Simulation summary

Formula	Symmetry	System	Theory	Remark	Result	experiment
bismuth (Bi)	Im-3m, no. 229	-	DFT (r2SCAN)	doubtful: it includes the strain energy of another functional's geometry	energy relative to the Pm-3m structure 148.6 meV/atom	-
monoclinic InGaO3	C2/m	-	GLLB-SC	-	calculated band gap 3.87 eV	band gap 3.3 eV (β-Ga2O3 type, approximate)
Al4Ni2CoCu	Pmmm, no. 47	ε_[010] = -1%, uniaxial	PET-OMat-S (machine-learned potential)	-	energy relative to the unstrained cell 0.278 meV/atom; uniaxial stress, positive in tension -0.780 GPa	-
Li6MnCl8	Fm-3m	-	DFT (PBE)	-	volume 18.5 Å³ per atom	-
NbTi	I41/amd, no. 141	-	DFT (PBEsol)	-	lattice constant a 6.462 Å; lattice constant c 6.493 Å; density 6.897 g/cm³; mean distance to the nearest neighbour 2.803 Å	-
ReVMo2S8	P-6m2, no. 187	-	PBE+D3(BJ)	-	density of states within about 0.4 eV of the Fermi level 0.360 states/eV per atom; spin polarisation near the Fermi level 4.41 %; largest spin moment on one atom 0.569 μB	-
LiCu3O2	Pn-3m	-	r²SCAN+rVV10	-	density of states within about 0.4 eV of the Fermi level 0.732 states/eV per atom	-
Cu5In3O4	Cm, no. 8	under 2.5 GPa	PBE+D3(BJ)	doubtful	density of states within about 0.4 eV of the Fermi level 0.197 states/eV per atom	-
hexagonal H2CdO2	-	-	DFT (LDA)	-	calculated smallest direct gap 1.847 eV	-
PbZrSrBaO6	F-43m, no. 216	-	LAK	doubtful	hole mass (harmonic mean over directions) 1.344 m_e	-
CoRu2Mo	P4/mmm, no. 123	-	DFT (PBE)	-	lowest optical phonon at the zone centre (negative if imaginary) 125.3 cm⁻¹	-
CoPt2NiAl4	Pm	-	DFT (LDA)	-	density of states within about 0.2 eV of the Fermi level 0.298 states/eV per atom	-
HfZrO4	Pc	at 16 GPa	DFT (PBEsol)	doubtful	electron effective mass 0.88 electron masses	-
Ga3ScMg2O8	Cm, no. 8	-1.5% biaxial strain parallel to (001)	DFT (PBE)	-	energy relative to the unstrained cell 3.448 meV/atom; mean in-plane stress, positive in tension -3.119 GPa	-
TbFe4As2	P42/mnm	-	DFT (PBE)	-	lattice constant a 7.265 Å; lattice constant c 3.841 Å	-
ordered Ge0.5Si0.5O2	P321, no. 150	+1% biaxial strain parallel to (0001)	DFT (r2SCAN)	doubtful	hole mass (harmonic mean over directions) 2.181 m_e	-
ZrHfCN	R3m, no. 160	-2.4% biaxial strain parallel to (10-10)	CHGNet 0.3.0 (machine-learned potential)	-	volume 12.1 Å³ per atom	-
ZrHfMg2O6	P4/mmm, no. 123	-	DFT (PBEsol)	without LO-TO splitting	highest zone-center phonon 858 cm⁻¹	-
awaruite (FeNi3)	-	-4.5% biaxial strain in (001), no Poisson relaxation	DFT (PBE)	-	density of states at the Fermi level 0.730 states/eV per atom; mean Fermi velocity 3.191 10⁵ m/s; spin polarisation near the Fermi level -60.28 %; largest spin moment on one atom 2.790 μB; energy relative to the unstrained cell 70.99 meV/atom; mean in-plane stress, positive in tension -25.30 GPa	unstrained FeNi3 (Cu3Au type, Pm-3m): ordered moment 2.97 μB (for Fe, ordered, neutron diffraction)
CoLiF4	P21/c, no. 14	ferromagnetic (001) sheets with alternating magnetization	DFT (PBEsol)	-	largest spin moment on one atom 3.003 μB	CoLiF4 (P21/c): ordered moment 3.62 μB (for Co, at 2 K, by neutron diffraction, on a powder)
Sn2SSe	Pmm2	-0.5% uniaxial strain along [010]	r²SCAN+rVV10	-	energy relative to the unstrained cell 0.309 meV/atom; uniaxial stress, positive in tension -0.723 GPa	-
SnZrBa2O6	P4/mmm, no. 123	-	MACE-MPA-0+D3(BJ) (machine-learned potential)	-	bulk modulus 144 GPa	-
gallium antimonide (GaSb)	-	cell parameters taken from InSb	PBE+D3(BJ)	-	transverse speed of sound in a polycrystal 2.241 km/s; elastic Debye temperature 222.8 K	unstrained GaSb (sphalerite, F-43m): Debye temperature 267 K (298 K)
Sn2Cu3Ni3	Pm, no. 6	-	DFT (PBEsol)	-	density of states within about 0.2 eV of the Fermi level 0.523 states/eV per atom	-